MgHgZn6S4Se4 (Fmm2) by PBEsol → average volume per atom 21.9 A^3/atom
(1 0 0)-oriented Sr2In3Bi2 surface (C2/m, monoclinic), d_slab = 16.8 Å by MS1 → WF 3.45 eV
ScNiSn, (100) film, about 10 Å thick by BEEF-vdW → DOS within ~0.2 eV of E_F 0.625 states/eV per atom
Mg2La3Au3Sn (Amm2), Zn substituting for Mg, 1 in 8 by r2SCAN → ΔE_sub 0.22 eV
TiNiCu2, (001)-cut slab, ~10 Å thick ({001} of the parent tetragonal lattice), outermost Cu replaced by Co by optB86b-vdW → DOS within ~0.2 eV of E_F 0.675 states/eV per atom
RhCo2Ni3Al6 (P4mm, tetragonal), Ir incorporated on the Rh sublattice (IrRh), 1 out of 4 by r2SCAN (remark: doubtful) → total spin moment per cell 4.848 μB
Al4BN2As3 (Cm, monoclinic) by PBEsol → average volume per atom 15.6 A^3/atom
NiP2 (Pnnm, orthorhombic) by HSE06 → DOS within ~0.4 eV of E_F 0.137 states/eV per atom
Ag2ZnSiS4 (Pc, monoclinic), Sb incorporated on the S sublattice (SbS) (site 2 of 4), 1 out of 16 by PBEsol+D3(BJ) (remark: doubtful: it includes the strain energy of another functional's geometry) → ΔE_sub 2.92 eV
ordered HfTa0.5Nb0.5O4 (Cmm2, orthorhombic), neutral vacant O site (VO) (site 3 of 4), 24-site supercell, all Δμ = 0 relative to the elemental phases by MACE-MPA-0 (machine-learned potential) → ΔE_f 6.59 eV
(1 0 0)-oriented AgCuS surface (Pnma, orthorhombic), d_slab = 11.9 Å by PBEsol → electron affinity 3.22 eV
(1 0 1)-oriented Ag4Sn surface (I4/m, tetragonal), d_slab = 3.5 Å by LDA (remark: doubtful: it includes the strain energy of another functional's geometry) → surface formation energy 1.17 J m⁻²
Ga3BP4 (Pmm2, orthorhombic) by HSE06 → average volume per atom 17.8 A^3/atom
Ag2ZnGeTe4 (I-42m, tetragonal), Bi incorporated on the Te sublattice (BiTe), 1 out of 16 by HSE06 (remark: doubtful: it includes the strain energy of another functional's geometry) → ΔE_sub 1.35 eV
HfTi7N4 (Imm2), (010) surface, 10.4 Å film by r2SCAN → average distance from each atom to its closest neighbor 2.049 Å, film thickness measured between the outermost atomic centers 9.522 Å, separation of the closest pair of atoms 1.979 Å
DyBiV2O8 (I-4m2, tetragonal) by r²SCAN+SOC → computed band gap E_g 0.33 eV [observed: DyBiV2O8 (alloy, I41/amd): band gap = 2.66 eV (diffuse reflectance)]
Lu4Pd3PtSi4 (C2) by PBEsol (remark: doubtful: it relaxed to a cell whose proportions differ from the given one's by over 8%) → DOS within ~0.4 eV of E_F 0.578 states/eV per atom, mixing energy relative to LuPtSi and LuPdSi in the I41md structure -0.316 meV/atom
SbSeCl (P6_3mc, hexagonal), 2D slab, 3L by rVV10 (remark: doubtful) → E_vac − E_VBM 6.91 eV
rutile TiO2, Rh incorporated on the Ti sublattice (RhTi), 1 out of 16 by PBEsol → total spin moment per cell 1 μB, largest local spin magnetic moment μ_spin 0.466 μB
ordered In3Te0.5Se1.5S2 (P1, triclinic) by PET-OMat-S (machine-learned potential) → average volume per atom 25.5 A^3/atom
Co2Ni3Cu2 (I4mm), (100) surface, 3.7 Å film by PBEsol → WF 4.53 eV
ordered Na0.5Li1.5CO3 (P-3m1, trigonal) by r2SCAN (remark: doubtful) → directionally averaged hole effective mass (harmonic mean) 1.721 m_0
Ti2PtNi2 (P4/mbm), (100) surface, 13.4 Å film by vdW-DF3-opt2 → WF 4.20 eV
Hf4Si4TeS3 (I4mm) by PET-OMat-S (machine-learned potential) (remark: doubtful: it relaxed to a cell whose proportions differ from the given one's by over 8%) → polycrystalline shear modulus in the Voigt-Reuss-Hill approximation 52.70 GPa, Young's modulus (Voigt–Reuss–Hill average) 123.8 GPa, Γ-point frequency of the computational cell's topmost phonon branch 407.0 cm^-1, mixing energy relative to HfSiS and HfSiTe in the P4/nmm structure 37.17 meV/atom, ν_VRH 0.174, polycrystalline longitudinal sound velocity 4.234 km/s